hexagonal HgMnSe₂ [P6₃/mmc, no. 194], neutral Se vacancy, 32-site supercell, all Δμ = 0 relative to the elemental phases by r²SCAN+rVV10 → defect formation energy 1.26 eV
tetragonal Ga₄InZn₃Ca₂ [P4̄m2, no. 115], neutral H interstitial, 30 atoms per supercell by r²SCAN → D(E) averaged from about 0.4 eV below to about 0.4 eV above E_F 0.267 states/eV per atom
InGaAs2 [P-4m2], (100) surface, 18.7 Å film by HSE → calculated direct gap E_g,dir 1.084 eV [experiment: bulk Ga0.5In0.5As (alloy, F-43m): band gap = 0.81 eV]
tetragonal ZnPd₁₄Sc [P4/mmm, no. 123], neutral Pd vacancy (site 5 of 5), 32-site supercell, all Δμ = 0 relative to the elemental phases by r²SCAN → defect formation energy 1.31 eV
orthorhombic Al₁₀CuCoW₄ [Pmmm, no. 47], Ge substituting for Al (next to 6 Al, 1 Co, 1 Cu and 4 W), Ge doping level: 5% by HSE → D(E) averaged from about 0.4 eV below to about 0.4 eV above E_F 0.134 states/eV per atom, degree of spin polarisation around E_F -9.33 %, net spin magnetic moment per cell 3.875 μ_B, largest single-site spin moment (m_max) 1.904 μ_B
Ba2MgPtO6 [Fm-3m] by HSE → D(E) averaged from about 0.4 eV below to about 0.4 eV above E_F 0.572 states/eV per atom
tetragonal Ag₂SrGeSi [I4mm, no. 107] by HSE → D(E) averaged from about 0.2 eV below to about 0.2 eV above E_F 0.255 states/eV per atom
orthorhombic Pb₄CaS₅ [Immm, no. 71], neutral Pb vacancy (site 1 of 2), 30-site supercell, all Δμ = 0 relative to the elemental phases by HSE (remark: doubtful: it includes the strain energy of another functional's geometry) → defect formation energy 2.95 eV
HfZrVS6 [R3], sheet, 1 layer by rVV10 → D(E) averaged from about 0.2 eV below to about 0.2 eV above E_F 0.554 states/eV per atom, degree of spin polarisation around E_F 99.55 %, largest single-site spin moment (m_max) 1.029 μ_B
(010)-oriented orthorhombic SnAu₂Ba₂ surface [Immm, no. 71], slab thickness = 12.8 Å by r²SCAN → D(E) averaged from about 0.2 eV below to about 0.2 eV above E_F 0.350 states/eV per atom
HfZr3P4 [Pm-3m], As substituting for P (next to 2 Hf and 4 Zr), 1 in 16 by r²SCAN+SOC → D(E) averaged from about 0.4 eV below to about 0.4 eV above E_F 0.435 states/eV per atom
(010)-oriented monoclinic KRbSe₅ surface [Cm, no. 8], slab thickness = 16.8 Å by PET-OMat-S (machine-learned potential) → specific surface energy 0.17 J/m2
tetragonal GaCd₂CuS₄ [I4̄2m, no. 121] by GGA-PBEsol → reciprocal of the direction-averaged inverse hole effective mass 0.439 mₑ
monoclinic PtHf₂Se₄Te₂ [Cm, no. 8], 2D form, 1L by HISS (remark: doubtful) → valence band maximum below the vacuum level 5.38 eV
orthorhombic Ru₅Si₃ [Pbam, no. 55] by rev-vdW-DF2 → D(E) averaged from about 0.4 eV below to about 0.4 eV above E_F 0.796 states/eV per atom
orthorhombic Ta₂CuO₆ [Immm, no. 71], Sn substituting for Ta, 1 of 8 replaced by r²SCAN → substitution energy E_sub 6.32 eV
Ta4FeP [P4/mcc], Ni substituting for Fe, 1 in 4 by GGA-PBEsol → substitution energy E_sub -0.37 eV
monoclinic InLa₃Mg₂ [C2/m, no. 12], Hg substituting for In, 1 of 4 replaced by vdW-DF3-opt1 → D(E) averaged from about 0.4 eV below to about 0.4 eV above E_F 1.030 states/eV per atom
rhombohedral Al₂ZnLa₄ [R3̄m, no. 166] by GGA-PBEsol → lowest Γ-point phonon frequency excluding acoustic modes (imaginary reported as negative) 54.53 cm-1
trirutile VTa₂O₆ by BEEF-vdW (remark: not the ground state) → largest single-site spin moment (m_max) 2.387 μ_B
LaHg2Tl [Fm-3m], neutral Tl-on-La antisite, 32-atom cell, from the pure elements by GGA-PBEsol → defect formation energy 1.77 eV
rhombohedral LaAlO3 [R-3c], W substituting for La, 1 in 8 by mBEEF (remark: doubtful: it includes the strain energy of another functional's geometry) → substitution energy E_sub 9.81 eV
monoclinic In₅RbS₈ [C2/m, no. 12], As substituting for S (site 2 of 4), As doping level: 6.25% by r²SCAN → unit-cell parameter a 19.52 Å, b-axis length 3.858 Å, c 9.397 Å, doped-site bond distance d_avg, averaged over the 5 nearest neighbours 2.863 Å, relative variation of the volume per atom 2.042 %
Hg3AsS4Br [P63mc], Cu substituting for Hg, 1 in 12 by GGA-PBEsol → calculated max. energy gap near E_F 1.075 eV, calculated E_LUMO − E_HOMO 0.038 eV [experiment: Hg3AsS4Br (P63mc): optical gap = 2.43 eV (taken as an indirect gap, at room temperature, from a Tauc plot of absorption, on a single crystal)]
tetragonal BaHAt [P4/nmm, no. 129], neutral native Ba interstitial, 24-site supercell, all Δμ = 0 relative to the elemental phases by r²SCAN → defect formation energy 4.36 eV
(110)-oriented tetragonal Al₂Ca₄N surface [I4₁/amd, no. 141], slab thickness = 5.1 Å by r²SCAN → calculated bandgap 0.00 eV
(010)-oriented monoclinic ZnMg₃Ca surface [P2₁/m, no. 11], slab thickness = 8.5 Å by r²SCAN+D3(BJ) (remark: doubtful: it includes the strain energy of another functional's geometry) → specific surface energy 0.90 J/m2
rhombohedral RuSr₃O₆ [R3̄, no. 148], neutral O vacancy (site 2 of 2), 40 atoms per supercell by r²SCAN+rVV10 → D(E) averaged from about 0.4 eV below to about 0.4 eV above E_F 0.331 states/eV per atom, degree of spin polarisation around E_F 98.01 %, net spin magnetic moment per cell 10 μ_B, largest single-site spin moment (m_max) 1.532 μ_B
tetragonal H₆AsNO₄ [I4̄2d, no. 122], W substituting for As, 1 of 4 replaced by r²SCAN+D3(BJ) (remark: doubtful: the cell's symmetry or starting geometry may have kept it from a lower structure) → largest single-site spin moment (m_max) 0.129 μ_B
trigonal In₃AuCo [P3m1, no. 156], neutral Co-on-In antisite (8-fold site), 30-site supercell, all Δμ = 0 relative to the elemental phases by r²SCAN (remark: doubtful: the cells may be in different spin or electronic states, so their differences needn't come from the stated change) → defect formation energy 1.23 eV
hexagonal LaPO₄ by HSE → unit-cell parameter a 7.229 Å, c 6.452 Å [experiment: a = 7.1, c = 6.48 Å (hexagonal)]
Ca2Ir4NiP3 [P-4m2] by r²SCAN+SOC → D(E) averaged from about 0.4 eV below to about 0.4 eV above E_F 0.512 states/eV per atom